When chromium (Im-3m, no. 229) is calculated with LAK, the lattice constant a is 3.021 Å. In the lab, it shows a = 2.885 Å (bcc, 293 K). When green phase BaHo2CuO5 is calculated with RPBE (remark: of the electrons alone, at long wavelengths), the refractive index is 2.48 and the birefringence is 0.483. When NiSO4·H2O (C2/c, no. 15) is calculated with PET-OMat, Reuss's bound at 300 K, on a structure that the potential relaxed and DFT didn't, the bulk modulus is 54 GPa. Experimentally, it has a bulk modulus of 60 GPa (monoclinic kieserite type (alpha), high-pressure crystallography). We ran revPBE+D3 on half-Heusler TiPtSn and found that its formation energy is -0.75 eV/atom.